Calculated properties

Pb5S2Se2Te (R3m), -2% uniaxial strain along [0001] / r2SCAN / calculated Eg: 0.6 eV
IrSnSe4 (C2/m) / HSE06+D3(BJ) / calculated Eg: 0.0 eV
Zn2GeTe4 (I-42m), +1.5% uniaxial strain along [100], other dimensions held / HSE06 / calculated Eg: 1.4 eV
hcp Ir, +3.6% biaxial strain in the (11-20) plane, other dimensions held / r²SCAN+SOC / calculated Eg: 0.0 eV [experimental value: unstrained Ir (phase not stated): band gap = 0 eV (metallic, no gap)]
ICl3 (P-1), at 4 GPa / HSE06+D3 / calculated Eg: 2.6 eV
Sb2O2S (P2_1/m) / DD-RSH-CAM / calculated Eg: 3.5 eV
BaAgSb (P63/mmc) / M05-2X / calculated Eg: 2.6 eV
C2N2 (Pbca), at 4 GPa / RS-DDH / calculated Eg: 7.0 eV
NaBeP (P6_3/mmc) / SCAN / calculated Eg: 1.8 eV
Ga2Al3N5 (I4/mmm), at 8 GPa / HSE06 / calculated Eg: 3.6 eV [experimental value: Ga2Al3N5 (alloy, P63mc): band gap = 5.0 eV (film, 10 K, band-edge photoluminescence peak)]
TiSn3Te3S5 (Pm) / HSE06 / calculated Eg: 0.0 eV
CaZrGe2O7 (C2) / DSH / calculated Eg: 7.7 eV
MgTiO3 (R3c), on the lattice of MgSnO3 / SOGGA11-X / calculated Eg: 7.2 eV [experimental value: unstrained MgTiO3 (R-3): band gap = 3.7 eV (298 K)]
Ta3Mo3Al2C4 (P-3m1) / LDA+SOC / calculated Eg: 0.0 eV
ZrS3 (P21/m) / ωB97X / calculated Eg: 6.7 eV [experimental value: band gap = 2.0 eV (roughly, at an unstated temperature)]
BaTiNb2O8 (P-3m1), -3% uniaxial strain along [11-20] / rev-vdW-DF2 / calculated Eg: 2.8 eV
Cd6ZnTe7 (R3m) / r2SCAN / calculated Eg: 1.1 eV
MnAl (Pm-3m), +1.6% biaxial strain in the (110) plane, other dimensions held / r2SCAN / calculated Eg: 0.0 eV
rock-salt LaO (Fm-3m), +3% biaxial strain in the (001) plane / HISS+SOC / calculated Eg: 0.0 eV [experimental value: unstrained LaO (NaCl type, Fm-3m): band gap = 0 eV (metallic, no gap)]
PbMnF6 (R-3) / HSE06 / calculated Eg: 4.0 eV
Li (Im-3m) / HSE06 / calculated Eg: 0.0 eV [experimental value: band gap = 0 eV (bcc, a metal, no gap)]
Zn2WMoN4 (P-6m2) / HSE06 / calculated Eg: 0.9 eV
MgLu2HfO6 (R-3) / HSE06 / calculated Eg: 6.0 eV
AgPdSn (Pmc2_1), on the lattice of AgInSn / HSE06 / calculated Eg: 0.0 eV
Pb2ZnSn2S5 (R-3m), on the lattice of Pb2CdSn2S5 / PBEsol / calculated Eg: 0.0 eV
CsKH2S2 (Pm) / evGW@r²SCAN / calculated Eg: 6.4 eV
Nb3Ge5As (C2) / HISS / calculated Eg: 0.0 eV
BeZn3Cd2S4Se2 (P1) / PBEsol / calculated Eg: 1.7 eV
CsRbAgSb (P21/m) / HSE06 / calculated Eg: 1.7 eV
KNaZn2P2 (P4mm) / B3PW91 / calculated Eg: 1.9 eV
HfTiIr2Ag2Ga2 (P-4m2), on the lattice of HfTiIr2Cu2Ga2 / PBEsol / calculated Eg: 0.0 eV
Hg2Cd4SeTe5 (P3m1), on the lattice of Hg2Zn4SeTe5 / PBEsol / calculated Eg: 0.0 eV